ReSSe (P-3m1), atomically thin sheet, number of layers: 1; PBE+D3(BJ); ΔE_f -0.16 eV atom⁻¹
intermetallic PtAl (P4/mmm); PET-OMat-S (machine-learned potential); ΔE_f -0.94 eV atom⁻¹ [lab value: PtAl (P213): formation enthalpy -199.9 kJ/mol (quoted from the de Boer and Pretorius compilations)]